First-principles data

Compound & Space group & Case & Theory & Remark & Result & observed \\
\hline
KLaHf2O6 & Amm2 & - & r2SCAN+rVV10 & doubtful & electron effective mass 0.70 m_e & - \\
NaLiSe & P4/nmm & - & LDA (VWN) & - & electron effective mass 0.24 m_e & - \\
CdO$_{4}$Sn$_{3}$ & P4mm & in the unit cell of MgSn$_{3}$O$_{4}$ & rev-vdW-DF2 & - & calculated bandgap energy 0.2 eV & - \\
Cd$_{7}$HgS$_{6}$Te$_{2}$ & P3m1 & - & MACE-MPA-0+D3(BJ) (machine-learned potential) & - & volume per atom 28 Å³/atom & - \\
Mo$_{2}$S$_{3}$Se & - & 2D form, biaxial in-plane strain ε = +1% & PBEsol & - & mean nearest-neighbour distance 2.416 Å; vertical height h between the lowest and highest atoms 3.250 Å; minimum first-shell distance around Se 2.520 Å; distance from selenium to the furthest atom in its first coordination sphere 2.523 Å & - \\
O$_{4}$SiTi & P-42$_{1}$m & - & rigid-ion Morse (force field) & - & bulk modulus 259 GPa & - \\
CuTi$_{2}$W$_{3}$ & C2 & 12 GPa & PBEsol & - & volume per atom 15 Å³/atom & - \\
FeLaSi & P4/nmm & -1% uniaxial strain parallel to [110] & PBEsol & - & volume per atom 19 Å³/atom & - \\
CdMo$_{2}$O$_{8}$Zn & P2 & biaxially strained by +0.8% in the (100) plane & PBE & - & electron effective mass 1.50 m_e & - \\
FeSbSe$_{3}$ & R3 & -1.6% uniaxial strain parallel to [11-20] & PBEsol & - & net spin moment 0.0 μ_B/atom & - \\
GeO$_{4}$Zr & Pc & in the unit cell of HfZrO$_{4}$ & PBE+U & - & calculated E$_{g}$ (direct) 2.620 eV & - \\
fluorite-type CoSi$_{2}$ & - & +3% uniaxial strain parallel to [110] & GFN1-xTB (tight binding) & without LO-TO splitting & highest phonon wavenumber at q = 0 (without LO–TO splitting) 339 cm^-1 & - \\
CrFeNi$_{2}$ & Pmmm & biaxially strained by +1.6% in the (001) plane & AM05 & - & average DOS within approximately ±0.4 eV of the Fermi level 1.131 states/eV per atom; largest on-site spin moment 2.494 μB & - \\
Ge$_{2}$SeTe & - & 2D form, biaxial in-plane strain ε = +3% & HSE06@PBE & - & calculated E$_{g}$ (direct) 1.226 eV & - \\
L10 AuCu & - & biaxially strained by +0.5% in the (001) plane & PBEsol & - & volume per atom 14 Å³/atom & unstrained AuCu (P4/mmm): volume 14.39 Å³/atom (diffraction) \\
HfWAlC & P-6m2 & - & PET-OMat-S (machine-learned potential) & - & C$_{44}$ 126.2 GPa & - \\
PtTaTiZn & P4mm & - & r2SCAN & - & average DOS within approximately ±0.2 eV of the Fermi level 0.888 states/eV per atom; mean carrier speed at the Fermi energy 3.815 10⁵ m/s & - \\
Co$_{3}$NiSi$_{4}$ & R3 & - & PBE & - & volume per atom 11 Å³/atom & - \\
S$_{3}$W & P-42$_{1}$m & - & optB88-vdW & - & E$_{f}$ -0.4 eV per atom & - \\
FeO$_{5}$Re & P4/n & - & PBE+U & - & net spin moment 0.0 μ_B/atom & - \\
Au$_{2}$Si$_{2}$Y & I4/mmm & - & PBEsol & - & volume per atom 18 Å³/atom & - \\
MgZn4Te5 & R3m & - & HSE06 & - & calculated E$_{g}$ (direct) 2.400 eV & - \\
MoSeTe & P-6m2 & - & PBEsol & - & electron effective mass 0.70 m_e & - \\
HgZnCl4 & - & sheet, +1.5% uniaxial strain in its plane, at right angles to a shortest lattice vector & revPBE & - & calculated bandgap energy 2.6 eV & - \\
Al$_{2}$CoNi & P4/mmm & 1.5 GPa & EAM (force field) & without LO-TO splitting & highest phonon wavenumber at q = 0 (without LO–TO splitting) 368 cm^-1 & - \\
AlFeO$_{6}$Y$_{2}$ & Fm-3m & 10 GPa & LAK & - & net spin moment 0.1 μ_B/atom & - \\
Al$_{2}$LuO$_{6}$Y & P-3m1 & biaxially strained by -1.6% in the (0001) plane & PBE & - & length of lattice vector a 3.375 Å; lattice constant c 11.68 Å; ρ 5.966 g/cm3; mean nearest-neighbour distance 1.942 Å; minimum first-shell distance around Lu 2.208 Å; distance from lutetium to the furthest atom in its first coordination sphere 2.208 Å & - \\
GaInO$_{3}$ & R3c & - & PBEsol & - & calculated bandgap energy 1.7 eV & GaInO3 (β-Ga2O3 type, C2/m): band gap 3.3 eV (approximate) \\
fcc Co & - & - & PBE & - & length of lattice vector a 3.518 Å; ρ 8.990 g/cm3; mean nearest-neighbour distance 2.488 Å & a = 3.54 Å (fcc, 300 K), density 8.8 g/cm³ (fcc, 298 K) \\
YNbO4 & P-4m2 & at 3 GPa & SCAN & - & calculated bandgap energy 2.2 eV & YNbO4 (C2/c) at ambient pressure: band gap 4.4 eV (transmittance) \\
Ge$_{2}$O$_{8}$SiZr & Cmmm & biaxially strained by -1.6% in the (001) plane & PBEsol & - & strain energy 6.610 meV atom⁻¹; mean in-plane normal stress in the tension-positive convention -6.502 GPa & - \\
TiV$_{2}$W & Fm-3m & - & PBEsol & - & ρ 9.677 g/cm3; mean nearest-neighbour distance 2.649 Å; length of lattice vector a 6.118 Å; average of the 8 shortest interatomic distances from the Ti site 2.649 Å & - \\